{"formula": "GaInZn₄O₇", "sg": "No. 194", "case": "biaxial ε∥ = -2.4%, (0001) plane", "xc": "MACE-MPA-0 (machine-learned potential)", "E_strain [meV per atom]": 11.28, "average in-plane stress (tensile positive) [GPa]": -6.381}
{"formula": "In5PSb4", "sg": "R3m", "xc": "PET-OMat-S (machine-learned potential)", "Hill-averaged shear modulus GH [GPa]": 18.31, "Young's modulus (Voigt–Reuss–Hill average) [GPa]": 47.63, "stiffness matrix element C11 [GPa]": 68.29, "stiffness matrix element C12 [GPa]": 29.14, "stiffness matrix element C13 [GPa]": 20.81, "stiffness matrix element C33 [GPa]": 80.26}
{"formula": "In₄Ba", "sg": "No. 139", "xc": "r²SCAN+D4", "density of states within about 0.2 eV of the Fermi energy [states/eV per atom]": 0.239}
{"formula": "Ag2CdSiSe4", "sg": "I-4", "xc": "PBEsol", "me* [m0]": 0.10}
{"formula": "SnCaO₂", "case": "2D slab, +1.6% equibiaxial in-plane strain", "xc": "PBE", "EA [eV]": 2.0}
{"formula": "In₃Ni₂", "sg": "No. 164", "case": "pressurized to 3 GPa", "xc": "PBEsol", "volume per atom [Å3/atom]": 17, "lab value": "In3Ni2 (P-3m1) at ambient pressure: volume = 17.65 Å³/atom (diffraction)"}
{"formula": "HgSiCS", "sg": "No. 156", "xc": "LDA", "remark": "doubtful: the gap is so narrow that the bands may be crossed or inverted", "calculated electronic band gap [eV]": 0.1}
{"formula": "TaGaN₂O", "sg": "No. 12", "xc": "MACE-MPA-0 (machine-learned potential)", "remark": "without LO-TO splitting", "maximum zone-center phonon frequency (no LO-TO splitting) [cm-1]": 834}
{"formula": "SnMg₂SiO₆", "sg": "No. 146", "xc": "r²SCAN+D3(BJ)", "remark": "doubtful", "hole conductivity effective mass (directional harmonic mean) [m0]": 2.045}
{"formula": "Nb₂SrBaO₆", "sg": "No. 123", "case": "pressurized to 10 GPa", "xc": "MS2", "density of states within about 0.2 eV of the Fermi energy [states/eV per atom]": 0.243}
{"formula": "Ni₃PtGe₄", "sg": "No. 123", "xc": "LAK", "heat of formation [eV per atom]": 0.1}
{"formula": "MoSnSe₄", "sg": "No. 187", "xc": "rev-vdW-DF2", "unit-cell parameter a [Å]": 3.519, "lattice constant c [Å]": 12.90, "crystallographic density Dx [g cm⁻³]": 6.367, "average nearest-neighbour interatomic distance [Å]": 2.657, "smallest first-neighbour distance of molybdenum [Å]": 2.589, "distance from molybdenum to the furthest atom in its first coordination sphere [Å]": 2.589}
{"formula": "SnNiIn₂", "sg": "No. 123", "xc": "PET-OMat-S (machine-learned potential)", "wavenumber of the lowest-lying optical phonon at the Brillouin zone centre (negative if imaginary) [cm-1]": -50.19}
{"formula": "NaLiNb2O6", "sg": "R3", "case": "+2.25% shear strain between [0001] and [1-100]", "xc": "HSE06@PBE", "calculated electronic band gap [eV]": 5.1}
{"formula": "AlGaInP₃", "sg": "No. 20", "xc": "MACE-MPA-0+D3(BJ) (machine-learned potential)", "bulk modulus K [GPa]": 87}
{"formula": "GeSi4C4Sn", "sg": "P3m1", "case": "+1.6% biaxial strain in the (11-20) plane", "xc": "PBE", "unit-cell parameter a [Å]": 3.340, "lattice constant c [Å]": 14.42, "crystallographic density Dx [g cm⁻³]": 4.243, "average nearest-neighbour interatomic distance [Å]": 1.980, "smallest first-neighbour distance of germanium [Å]": 2.324, "distance from germanium to the furthest atom in its first coordination sphere [Å]": 2.467}
{"formula": "Al₂BaB₂O₇", "sg": "No. 155", "case": "biaxial ε∥ = -1.5%, (0001) plane", "xc": "HSE06@PBE", "calculated Eg^dir [eV]": 6.484, "lab value": "unstrained Al2BaB2O7 (R32): optical gap = 6.19 eV"}
{"formula": "CdI2-type magnesium iodide", "case": "biaxial ε∥ = +1%, (0001) plane", "xc": "HSE06", "calculated Eg^dir [eV]": 4.619}
{"formula": "wurtzite GaP", "sg": "P63mc", "xc": "HSE06@PBE", "calculated electronic band gap [eV]": 2.2, "lab value": "GaP (wurtzite, P63mc): band gap = 2.13 eV (nanostructure, 4 K)"}
{"formula": "Ti₄GeC₃", "sg": "No. 215", "xc": "PET-MAD-S 1.6 (machine-learned potential)", "remark": "without LO-TO splitting", "maximum zone-center phonon frequency (no LO-TO splitting) [cm-1]": 611}
{"formula": "cubic perovskite calcium hafnate", "xc": "PET-MAD-S 1.6 (machine-learned potential)", "volume per atom [Å3/atom]": 14}
{"formula": "IrPt4Al7", "sg": "P2/m", "case": "at 16 GPa", "xc": "PBEsol", "density of states within about 0.4 eV of the Fermi energy [states/eV per atom]": 0.310}
{"formula": "BN (boron nitride)", "sg": "No. 42", "case": "+1.2% strain applied along the [100] axis", "xc": "GFN1-xTB (tight binding)", "remark": "without LO-TO splitting", "maximum zone-center phonon frequency (no LO-TO splitting) [cm-1]": 1239, "lab value": "unstrained BN (hexagonal, AA' stacking, P63/mmc): highest zone-centre phonon = 1367 cm⁻¹ (infrared spectroscopy)"}
{"formula": "ordered Mg₀.₇₅Zn₀.₂₅O", "sg": "No. 164", "case": "ordered, space group P3̄m1, 25% unlike pairs", "xc": "LDA", "remark": "doubtful: it includes the strain energy of another functional's geometry", "energy relative to the P6̄m2 ordering [meV per atom]": 3.399}
{"formula": "InBN2", "sg": "R3m", "xc": "HSE06@PBE", "calculated electronic band gap [eV]": 1.8}
{"formula": "In₄Te₂SeS", "sg": "No. 156", "case": "-1% strain applied along the [112̄0] axis", "xc": "PBE+D3(BJ)", "E_strain [meV per atom]": 0.578, "uniaxial tensile stress (negative in compression) [GPa]": -0.489}
{"formula": "Y4Fe13B4", "sg": "Cmmm", "xc": "PBE", "unit-cell parameter a [Å]": 12.25, "b-axis length [Å]": 12.25, "lattice constant c [Å]": 3.962}
{"formula": "ordered PdGe₀.₂₅Si₀.₇₅", "sg": "No. 6", "xc": "PET-OMat-S (machine-learned potential)", "volume per atom [Å3/atom]": 15}
{"formula": "Cu₆Nb₇", "sg": "No. 166", "xc": "SevenNet-0 (machine-learned potential)", "heat of formation [eV per atom]": 0.0}
{"formula": "Pd₄ZrSc", "sg": "No. 216", "xc": "PBEsol", "heat of formation [eV per atom]": -0.6}
{"formula": "ScLiAg₂Cl₆", "sg": "No. 225", "case": "pressurized to 6 GPa", "xc": "PBEsol", "me* [m0]": 0.30}
{"formula": "FeS (iron(II) sulfide)", "case": "2D slab", "xc": "PBEsol", "remark": "without LO-TO splitting", "maximum zone-center phonon frequency (no LO-TO splitting) [cm-1]": 423}